| crystal | symmetry | system | functional | cell volume per atom [A^3/atom] | experiment |
|---|---|---|---|---|---|
| Ta<sub>4</sub>NiAl<sub>11</sub> | #21 | (001) biaxial strain, ε = +1% | SevenNet-0 (machine-learned potential) | 15.8 | - |
| W<sub>3</sub>Ta<sub>4</sub> | #166 | - | PET-OMat-S (machine-learned potential) | 17.8 | - |
| Cs<sub>2</sub>SrSiO<sub>4</sub> | #164 | - | PW91 | 18.0 | - |
| TaGe<sub>2</sub> | #139 | +2% uniaxial deformation along [100] | rev-vdW-DF2 | 16.8 | unstrained TaGe2 (P6222): volume = 15.79 Å³/atom (diffraction) |
| AgNbS3 | R3c | - | PBEsol | 19.6 | - |
| GeSiCSn | #156 | +1.2% uniaxial deformation along [0001] | PBEsol | 18.5 | - |
| Cu2CrSiO5 | P4/nmm, No. 129 | - | PBE+U | 10.7 | - |
| MgCdZn<sub>8</sub>O<sub>10</sub> | #156 | +2% uniaxial deformation along [1-100] | PBEsol | 12.3 | - |
| Hf<sub>3</sub>Ti<sub>4</sub>N<sub>7</sub> | #166 | (0001) biaxial strain, ε = +1.6% | PBE | 10.7 | - |
| Nb | - | - | PBE | 18.2 | volume = 17.98 Å³/atom (diffraction) |
| cubic BaTiO<sub>3</sub> | #221 | +1% uniaxial deformation along [110] | r2SCAN | 12.8 | unstrained BaTiO3 (Pm-3m): volume = 13.61 Å³/atom (diffraction) |
| Hf<sub>3</sub>N<sub>2</sub>S<sub>3</sub> | #189 | - | PBEsol | 15.4 | - |